## tetragonal K2AgSbO4 [I-4, #82], (001) plane strained biaxially by -2%
DFT (r2SCAN) results
unit-cell parameter a: 6.216 angstrom
c-axis length: 7.509 angstrom
D_calc: 4.256 g cm⁻³
mean nearest-neighbor separation: 2.166 angstrom
shortest Sb–neighbor distance in the first coordination shell: 1.888 angstrom
maximum first-shell bond length around antimony: 1.888 angstrom

## Ga4Se7S [P1]
hybrid DFT (HSE06) results
Γ-point frequency of the computational cell's topmost phonon branch: 400.6 cm^-1

## hexagonal Ca3CuAl3Sn2 [P-62m, #189]
PET-OMAD-S (machine-learned potential) results
lowest zone-centre optic mode frequency (negative when imaginary): 96.11 cm^-1

## MgNiP [P4/nmm]
SCAN results
V/N: 13.8 Å³ per atom

## tetragonal CaZnSSe [P-4m2, #115]
DFT (PBEsol) results
V/N: 26.0 Å³ per atom

## rhombohedral Sn2AsTe [R-3m, #166]
MACE-MPA-0 (machine-learned potential) results
V/N: 28.0 Å³ per atom

## InSn [P4/mmm], -2% uniaxial strain along [100]
DFT (PBEsol) results
remark: doubtful: the k-mesh, or the interpolation on it, may be too coarse; without LO-TO splitting
maximum zone-center phonon frequency (no LO-TO splitting): 97 cm^-1

## trigonal LiRhS2 [P-3m1, #164]
DFT (LDA) results
V/N: 14.9 Å³ per atom

## Ca2Ti2SnO8 [C2/m]
DFT (PBEsol) results
static k value: 27.8

## rhombohedral KNa2Au3As2 [R-3m, #166]
PET-OMAD-S (machine-learned potential) results
V/N: 23.5 Å³ per atom

## orthorhombic La2Y2O4TeSe [Amm2, #38], (001) plane strained biaxially by -2%
hybrid DFT (HSE06) results
calculated E_g: 2.90 eV

## tetragonal Fr2CaCl4 [I4/mmm, #139]
MS0 results
remark: doubtful
harmonic mean of the directional hole effective masses: 3.281 m₀

## tetragonal CsRbGeCl4 [I4mm, #107], uniaxial strain ε = -1% along [110]
DFT (LDA) results
V/N: 30.0 Å³ per atom

## orthorhombic BaMn2PbGe [Cmcm, #63]
MACE-MPA-0 (machine-learned potential) results
remark: not the ground state
V/N: 24.7 Å³ per atom

## monoclinic Ta6C5 [C2/m, #12]
DFT (LDA) results
remark: doubtful: it includes the strain energy of another functional's geometry
heat of formation: -0.72 eV atom⁻¹

## cubic CaMgZnAl [F-43m, #216], at p = 6 GPa
DFT (PBEsol) results
N(E) within ~0.2 eV of E_F: 0.282 states/eV per atom
⟨v_F⟩: 9.393 10⁵ m/s

## rhombohedral La2FeNiO6 [R-3, #148]
PET-OMat-S (machine-learned potential) results
V/N: 12.1 Å³ per atom

## tetragonal CsNa4CuO2Se [P4/mmm, #123]
HSE12 results
calculated E_g: 2.49 eV

## InAl5As4Sb2 [P3m1]
mTASK results
calculated direct band gap: 0.914 eV

## tetragonal Ag2HgSnSe4 [I-42m, #121]
MS1 results
heat of formation: -0.22 eV atom⁻¹

## tetragonal LaVO4
r2SCAN+D3(BJ) results
V/N: 15.1 Å³ per atom
experimental value: LaVO4 (P21/c): volume = 13.91 Å³/atom (diffraction)

## CaRhNiSi2 [I-4m2]
SevenNet-l3i5 (machine-learned potential) results
lowest zone-centre optic mode frequency (negative when imaginary): 145.7 cm^-1

## monoclinic CsRbTlInO4 [P2/m, #10]
DFT (PBEsol) results
heat of formation: -1.28 eV atom⁻¹

## tetragonal Ca2Mn3As2O2 [I-4m2, #119]
hybrid DFT (HSE06) results
N(E) within ~0.2 eV of E_F: 0.125 states/eV per atom
spin polarization P close to the Fermi level: -20.30 %
maximum site-projected spin moment: 4.282 μB